[r2SCAN] AuSbTe₂ (Cmmm): lattice constant a = 5.971 Å, lattice constant b = 8.473 Å, lattice constant c = 4.279 Å
[HSE06] chalcopyrite AgAlSe2 (I-42d), Zr substituting for Al, 1 in 10: lattice constant a = 6.006 Å, lattice constant c = 11.17 Å, mean distance from the doped site to its 4 nearest neighbours = 2.600 Å, change in volume per atom = 1.573 %
[r2SCAN] Ti₂Mo₂N₃ (I4/mmm): lattice constant a = 4.230 Å, lattice constant c = 8.358 Å
[r2SCAN] CaCuAs (P6₃/mmc): lattice constant a = 4.157 Å, lattice constant c = 7.950 Å [measured: a = 4.188 Å (powder XRD)]